DFT results

Task: estimate the rev-vdW-DF2 result for BaSn2As2 in R-3m.
Answer: mean atomic volume 29.8 Å^3/atom

Q: What does r2SCAN meta-GGA give for BeV2O6 in C2?
A: The modulus of rigidity (G) is 22 GPa and the Young's modulus is 47 GPa.

Q: What does r2SCAN meta-GGA give for the Pd3Bi (221) surface in Pmma?
A: The vacuum work function is 4.52 eV.

Q: What does r2SCAN meta-GGA give for Bi2AlIrO6 in R-3 (no spin)?
A: The mean atomic volume is 11.7 Å^3/atom.

Q: What does r²SCAN+U give for La16CuNi7O32 in P-1?
A: The B0 is 138 GPa.

Q: What does derived from HSE06, and from the study of self-trapping (r²SCAN, with the carrier's self-interaction removed), with any spin-orbit correction give for KLiSn2O2F6 in Pnma?
A: The theoretical band gap (including any spin-orbit correction) minus the self-trapped hole level depth is 1.34 eV.

Task: estimate the the study of a defect (r²SCAN, against HSE06's band edges) result for interstitial H in Bi3NbO7 in C222_1.
Answer: defect formation energy (DFE) with EF at the center of the band gap, under defect-favoring growth conditions 0.03 eV

Q: What does r2SCAN meta-GGA give for Zr28Ti8In8Pb6SnC20Bi6 in Cm (no spin)?
A: The enthalpy of formation is -0.75 eV per atom.

Task: estimate the r²SCAN+rVV10 result for 1T-NiTe2 in P-3m1.
Answer: B0 55 GPa
Experimentally, NiTe2 (P-3m1) has a bulk modulus of 53.3 GPa (synchrotron powder XRD at room temperature).

Q: What does r²SCAN+rVV10 give for BaHgSe2 in Cmc21?
A: The magnetization M is 0.00 Bohr magnetons per atom.

Q: What does r²SCAN+rVV10 give for BaTa36Re10P4 in P4/mmm?
A: The magnetization M is 0.00 Bohr magnetons per atom.

Task: estimate the r²SCAN+rVV10 result for In in Fm-3m.
Answer: degree of elongation of the equilibrium particle shape 1, degree of flatness of the equilibrium particle shape 1, average surface energy of the equilibrium crystal shape 0.53 J/m², formation energy ΔEf for a 5 nm crystallite 0.104 eV per atom and sphericity of the Wulff shape 0.98
Experimentally, In (I4/mmm) has a mean surface energy of 0.63 J/m² (generally measured just below the melting point).

Q: What does r²SCAN+rVV10 give for ordered CdSe0.5S0.5 in R-3m?
A: The B0 is 80 GPa.

Q: What does HSE06 hybrid DFT give for CaPbMgWO6 in Pc?
A: The theoretical bandgap is 3.64 eV.

Q: What does band alignment in G0W0 (on r²SCAN's bands) give for the Pt2Br3F5 (100) surface in P2_1 (atoms: as cut)?
A: The G0W0 ionization potential is 9.41 eV and the electron affinity from one-shot GW is 6.60 eV.

Task: estimate the r²SCAN+rVV10 result for RbRa27In24OSe19 in Cm.
Answer: density 6.65 g cm⁻³, energy above the convex hull of competing phases 28 meV/atom, atomisation energy per atom 3.72 eV per atom and N(EF) 0.11 per eV per atom

Q: What does r²SCAN+rVV10 give for KB2C4N in P-1?
A: The density is 1.97 g cm⁻³, the energy above the convex hull of competing phases is 40 meV/atom and the atomisation energy per atom is 6.58 eV per atom.

Q: What does the study of doping limits (r²SCAN+rVV10, against HSE06's band edges) give for CsY2AsTe2 in P-3m1?
A: The EF − EV at the p-type doping limit is -0.10 eV and the n-type doping limit (E_CBM − EF) is -1.08 eV.

Q: What does r2SCAN meta-GGA give for Dy2Pt2O7 in P2_1?
A: The density is 10.29 g cm⁻³ and the energy above the convex hull of competing phases is 160 meV/atom.

Task: estimate the r²SCAN+rVV10 result for RbBaTaO4 in P4/nmm.
Answer: density 6.90 g cm⁻³, energy above the convex hull of competing phases -8 meV/atom and atomisation energy per atom 6.27 eV per atom

Q: What does r²SCAN+rVV10 give for ordered Hg0.125Cd0.875Te in F-43m?
A: The density is 6.02 g cm⁻³, the energy above the convex hull of competing phases is 2 meV/atom and the atomisation energy per atom is 2.35 eV per atom.

Task: estimate the r2SCAN meta-GGA result for the CoRu3 (0001) surface in P6_3/mmc.
Answer: vacuum work function 4.99 eV

Q: What does r2SCAN meta-GGA give for MgNiInRhO6 in R3?
A: The density is 6.30 g cm⁻³ and the atomisation energy per atom is 4.65 eV per atom.

Q: What does G₀W₀@r²SCAN (with r²SCAN's spin-orbit coupling added) give for Ag2InGaTe2Se2 in C2?
A: The theoretical Eg,dir − Eg (G0W0+SOC) is 0.00 eV.

Q: What does r2SCAN meta-GGA give for LiRhSi2O6 in C2/c?
A: The mean atomic volume is 10.4 Å^3/atom.

Task: estimate the r2SCAN meta-GGA result for a neutral missing N atom in MgAl2N2 in P6_3/mmc.
Answer: total magnetic moment change ΔM upon vacancy formation 0.00 μB

Q: What does HSE06 hybrid DFT give for scheelite ZrGeO4?
A: The theoretical bandgap is 5.83 eV.

Task: estimate the r2SCAN meta-GGA result for Y8O10(O2)F2 in Cm.
Answer: density 5.38 g cm⁻³, energy above the convex hull of competing phases 34 meV/atom and atomisation energy per atom 6.88 eV per atom

Task: estimate the DD-r²SCANH result for Be2B2PN5 in C2.
Answer: DD-r²SCANH direct–fundamental gap difference Eg,dir − Eg 0.36 eV

Q: What does r2SCAN meta-GGA give for Ta2W2O11 in R-3m?
A: The high-frequency dielectric constant ε∞ (r2SCAN) is 3.98.

Task: estimate the r²SCAN+U result for Ca11AgCo8Ge12O48 in C2.
Answer: B0 137 GPa

Task: estimate the r2SCAN meta-GGA result for ZnHfZrN3 in R3m (remark: the magnetic order is undecided).
Answer: magnetization M 0.14 Bohr magnetons per atom